DFT results

formula & space group & system & functional & atomic volume [Å^3/atom] & measured \\
\hline
ULi$_{4}$O$_{5}$ & I4/m & (001)-plane biaxial strain: +1.5% & N12 & 10.0 & - \\
In$_{2}$CoYb & Cmcm & - & r2SCAN & 20.5 & - \\
HfNi2Zn & P4/mmm & - & r²SCAN+rVV10 & 13.6 & - \\
Mn$_{6}$BSi$_{2}$ & P$\bar{6}$2m & ISPIN = 1 & PBEsol & 10.1 & - \\
Cd$_{3}$MgTe$_{4}$ & R3m & - & r2SCAN & 34.9 & - \\
Al$_{5}$Mn & P$\bar{6}$2m & - & SCAN+rVV10 & 14.0 & - \\
HgMg$_{3}$TeSe$_{3}$ & Imm2 & - & mBEEF & 28.6 & - \\
Al$_{6}$RhCo & R3m & - & SevenNet-0 (machine-learned potential) & 15.2 & - \\
Li9Mg2CdO3 & P-3m1 & - & MACE-MPA-0 (machine-learned potential) & 13.6 & - \\
NiPtZr$_{2}$Si$_{4}$ & Cmc2$_{1}$ & (001)-plane biaxial strain: +2.25% & PBEsol & 15.8 & - \\
δ-tungsten mononitride & - & - & r2SCAN & 10.2 & volume 10.23 Å³/atom (diffraction) \\
Pd$_{6}$CoFe$_{5}$ & Immm & - & PET-OMat-S (machine-learned potential) & 13.7 & - \\
Al$_{5}$Co$_{6}$Ta & Cmmm & - & PBEsol & 11.8 & - \\
Ir$_{4}$W & I4/m & - & r2SCAN & 14.5 & - \\
CdPo & F-43m & - & PBEsol+SOC & 38.0 & volume 37.01 Å³/atom (diffraction) \\
CaPd4O8 & R-3m & - & r2SCAN & 14.1 & - \\